Calculated properties

r2SCAN+rVV10 gives CsSnIBr2 (P4/mbm) (remark: without LO-TO splitting) a highest optical phonon frequency at Γ of 149 1/cm.

r2SCAN+rVV10 gives Sn3Se2S4 (C2/m) a V/N of 24.2 A^3/atom.

GW (G0W0 from r2SCAN) predicts that Ca2ScVO6 (R3) has a computed VBM–CBM gap of 3.58 eV.

r2SCAN+rVV10 predicts that Cd8Te7Cl2 (Cm) has a m_e* of 0.17 m_0.

r2SCAN predicts that LiCa3C4 (Immm) has a maximum phonon frequency ω_max at the Gamma point (no NAC) of 1593 1/cm and a lowest optic-mode frequency ω_opt,min of -51 1/cm.

HSE06, on the structure from r2SCAN, of the electrons alone, at long wavelengths gives TlC2O2 (C2/m) a HSE06-calculated refractive-index anisotropy Δn of 0.482 and a HSE06 refractive index of 1.926.

Experimentally, LiPd (P-6m2) has a volume of 13.85 Å³/atom (diffraction). r2SCAN gives LiPd (Cmcm) a V/N of 14.2 A^3/atom.

r2SCAN gives CaCuPH (P-6m2) a density ρ of 4.11 g/cm3, a cohesive energy (E_coh) of 3.56 eV/atom and a density of states at the Fermi level of 0.307 per eV per atom.